Computed values

Measurements on Ag5IO6 (R-3c) find a band gap of 1.4 eV (optical). Calculations on Ag5IO6 [R-3c] with RPBE yield a calculated least direct gap of 0.17 eV.

When InLi (Fd-3m) is measured, the C44 is 26.66 GPa (single crystal, 293 K, ultrasonic). With SCAN, we obtain for InLi [Fd-3m, No. 227] an elastic constant C33 of 49.8 GPa, an elastic constant C44 of 39.8 GPa and an elastic constant C66 of 39.8 GPa.